First-principles data

Compound  Symmetry  observed  Method  Remark  Result
Ba₂BiInSe₅  Cmc2₁  optical gap = 1.4 eV (powder, 298 K, diffuse reflectance)  DFT (r2SCAN)  -  calculated bandgap energy 1.5 eV
zinc-blende aluminium phosphide  -  -  HSEsol  -  polycrystalline shear modulus G 50.4 GPa; E (polycrystalline average) 128 GPa; Poisson coefficient ν in the isotropic approximation 0.270; stiffness matrix element C11 139 GPa; stiffness matrix element C12 70.2 GPa; stiffness matrix element C13 70.2 GPa
Au2HfAl  Fm-3m  a = 6.55 Å (Cu2AlMn type, from two-phase alloy of this nominal composition, X-ray powder diffraction)  BEEF-vdW  -  unit-cell edge length a 6.645 Å
SmBiW₂O₉  Pnma  volume = 14.09 Å³/atom (293 K, diffraction)  r²SCAN+rVV10  -  V/N 14 Å³/atom
monoclinic chromium trichloride  -  CrCl3 (P3212): volume = 22.60 Å³/atom (diffraction)  r²SCANh  -  V/N 24 Å³/atom
Cs₂Hg₃I₈  Cm  -  r²SCAN-L  -  unit-cell edge length a 7.478 Å; lattice parameter b 22.326 Å; lattice parameter c 7.888 Å; interaxial angle β 109.17 °
C15 ZrZn2  Fd-3m  volume = 16.86 Å³/atom (diffraction)  BEEF-vdW  -  V/N 17 Å³/atom
L21 Ni₂NbAl  -  -  DFT (LDA)  -  V/N 13 Å³/atom
KAg₁₁V₄O₁₆  Pbca  -  DFT (PBEsol)  -  calculated minimum direct band gap 0.80 eV
Cs₂Hg₆S₇  P4₂nm  band gap = 1.64 eV (direct)  optB86b-vdW  -  calculated bandgap energy 0.7 eV
delta-erbium sesquisulfide  -  -  LAK  -  unit-cell edge length a 10.128 Å; lattice parameter b 4.016 Å; lattice parameter c 17.723 Å; interaxial angle β 98.59 °
europium hexaboride  Pm-3m  bulk modulus = 157 GPa (single crystal, 298 K, X-ray compression)  optB86b-vdW  -  bulk modulus 157 GPa
CsErZnSe₃  Cmcm  optical gap = 2.56 eV (for the face normal to the 10.9 Å axis, at an unstated temperature, by optical absorption, on a single crystal)  DFT (PBE)  4f levels left out  calculated minimum direct band gap 2.16 eV
monoclinic copper germanium sulfide  Cc  -  r²SCAN+D3  -  polycrystalline shear modulus G 37.3 GPa; E (polycrystalline average) 97.8 GPa; Poisson coefficient ν in the isotropic approximation 0.311; stiffness matrix element C11 150 GPa; stiffness matrix element C12 60.6 GPa; stiffness matrix element C13 51.5 GPa
ammonium chloride phase III  -  -  r²SCAN+D4  -  stiffness matrix element C33 48.8 GPa; stiffness matrix element C44 14.6 GPa; stiffness matrix element C66 14.6 GPa
Eu₉MgB₂₀O₄₁S₂  P6₃/m  -  DFT (LDA)  -  magnetic moment per atom 0.8 Bohr magnetons per atom
double perovskite strontium yttrium niobate  -  -  DFT (PBEsol)  -  formation enthalpy -3.2 eV per atom
C14 ScFe₂  -  ScFe2 (Fd-3m): volume = 14.53 Å³/atom (diffraction)  B3LYP  -  V/N 16 Å³/atom
CASN  Cc  -  B3LYP  -  V/N 12 Å³/atom
Ti₂AlN  P6₃/mmc  Poisson's ratio = 0.18 (MAX phase, hexagonal)  DFT (r2SCAN)  -  Poisson coefficient ν in the isotropic approximation 0.193; stiffness matrix element C11 340 GPa; stiffness matrix element C12 72.9 GPa; stiffness matrix element C13 94.1 GPa
YAB (yttrium aluminum borate)  R32  a = 9.286, c = 7.231 Å (huntite-type trigonal, single crystal, 296 K, hexagonal setting, single-crystal X-ray diffraction)  optB86b-vdW  -  unit-cell edge length a 9.334 Å; lattice parameter c 7.237 Å
L10 titanium aluminide  -  TiAl (tetragonal P4/mmm): a = 2.826, c = 4.074 Å (phase in multiphase Dy-doped Ti-Al alloy, XRD Rietveld refinement)  r²SCAN+D3  -  unit-cell edge length a 2.794 Å; lattice parameter c 4.036 Å
CsInCl₃  I4/m  -  r²SCAN+D4  -  V/N 32 Å³/atom
Tl₂TeI₆  P2₁/c  volume = 40.12 Å³/atom (diffraction)  r²SCAN+D4  -  V/N 42 Å³/atom